Calculated properties

HfMoNi2Si8 in P2/m, monoclinic
functional: r2SCAN meta-GGA
remark: doubtful: it includes the strain energy of another functional's geometry
excess enthalpy over a mechanical mixture of R-3m HfNiSi4 and R-3m MoNiSi4: 17.73 meV per atom

CsCl-type LiAg, (110) facet, film thickness 17.6 Å
functional: PBE+D3
remark: doubtful: it includes the strain energy of another functional's geometry
surface energy: 1.09 J m⁻²

RuC2 in Pmmn, orthorhombic, (100) facet, film thickness 6.4 Å
functional: PET-MAD-S 1.6 (machine-learned potential)
surface energy: 3.21 J m⁻²

Si2GeSn in P3m1, (11-20) surface, 8.2 Å film, hydrogen-capped
functional: DFT (PBE)
E_vac − E_CBM: 3.46 eV

wurtzite MgO in P63mc, neutral F interstitial, 36-atom cell
functional: DFT (PBEsol)
max. displacement of host atoms: 0.193 Å

boron nitride, sheet
functional: DFT (PBE)
E_vac − E_CBM: 1.16 eV

antifluorite sodium selenide in Fm-3m, cubic, (110) facet, film thickness 19.3 Å
functional: HSE06@PBE
ionization potential: 5.26 eV

bismuth oxyselenide in I4/mmm, tetragonal
functional: PET-MAD-S 1.6 (machine-learned potential)
V/N: 18.6 Å3/atom
experiment: volume = 18.49 Å³/atom (diffraction)

WAl5 in P6322, hexagonal, (10-10) facet, film thickness 12.6 Å
functional: r2SCAN meta-GGA
vacuum work function: 4.16 eV

Sr2CuO2I2 in I4/mmm, tetragonal, sheet, 2 monolayers
functional: DFT-LDA
calculated electronic band gap: 0.00 eV

zinc sulfide, (10-10) film, ca. 13 Å thick, outermost sulfur exchanged for tellurium
functional: r2SCAN meta-GGA
ionization potential: 4.66 eV

zinc-blende calcium sulfide, Se_S, 1 in every 16 substituted
functional: MACE-MPA-0 (machine-learned potential)
substitution energy E_sub: 0.21 eV

Al5InP6 in Cm, monoclinic
functional: SCAN
remark: doubtful: it includes the strain energy of another functional's geometry
ΔHf: -0.69 eV per atom

4H-Ge in P63/mmc, (0001) surface, 6.7 Å film, hydrogen-capped
functional: DFT (PBE)
film thickness t between the outermost non-hydrogen atom centers: 4.049 Å
shortest distance between non-H atoms: 2.474 Å

InGa4P3As2 in Cm, monoclinic, neutral In_Ga (site 2 of 4), 30-atom supercell, referenced to the pure elements
functional: DFT (PBE)
remark: doubtful
E_form: 0.30 eV

Ga2InN3 in P3m1, trigonal, Hg_In, 1 in every 4 substituted
functional: DFT (PBE)
remark: doubtful: it includes the strain energy of another functional's geometry
substitution energy E_sub: 3.04 eV

YNbO4 in P2/c, (010) surface, 10.8 Å film
functional: r2SCAN meta-GGA
remark: doubtful: it includes the strain energy of another functional's geometry
surface energy: 1.46 J m⁻²

arsenic in Cmce, orthorhombic, sheet, 5 monolayers
functional: r2SCAN+D3(BJ)
E_vac − E_CBM: 4.23 eV

La3Sc in Pm-3m, cubic
functional: MACE-MPA-0 (machine-learned potential)
ΔHf: 0.03 eV per atom

β-NaFeO2-type magnesium silicon nitride, (100) facet, film thickness 10.6 Å
functional: PBE0@PBE
calculated electronic band gap: 4.16 eV
experiment: bulk MgSiN2 (Pna21): band gap = 5.6 eV (X-ray emission and absorption)

Zr2CSi in Pmc21, neutral H interstitial, 32-atom cell
functional: DFT (PBE)
density of electronic states g(E) within roughly 0.4 eV on either side of the Fermi level: 0.317 states/eV per atom

MgZnO2 in Cm, monoclinic, (010) facet, film thickness 8.2 Å
functional: DFT (PBEsol)
surface energy: 1.25 J m⁻²

Pt2GeSi in P21/m, monoclinic, (010) facet, film thickness 3.6 Å
functional: DFT (PBEsol)
mean NN distance: 2.424 Å
film thickness (nucleus to nucleus): 3.000 Å
shortest interatomic contact: 2.389 Å

Sc2SeTe2 in P-6m2
functional: DFT (PBE)
lattice parameter a: 4.363 Å
lattice constant c: 9.369 Å